| formula | symmetry | system | functional | result | experimental value |
|---|---|---|---|---|---|
| neptunyl fluoride (NpO2F2) | R-3m | +2% uniaxial strain along [11-20] | rVV10 | V/N 15.5 A^3/atom | - |
| Ta5WMn4 | P4/mmm | at 3 GPa | LDA | density of states within about 0.2 eV of the Fermi energy 0.522 states/eV per atom | - |
| SiC | Pnnm | - | r2SCAN | V/N 10.8 A^3/atom | SiC (27-layer polytype, R3m): volume 10.34 Å³/atom (diffraction) |
| In2Ga4AlP7 | R3m | - | PBEsol | V/N 21.6 A^3/atom | - |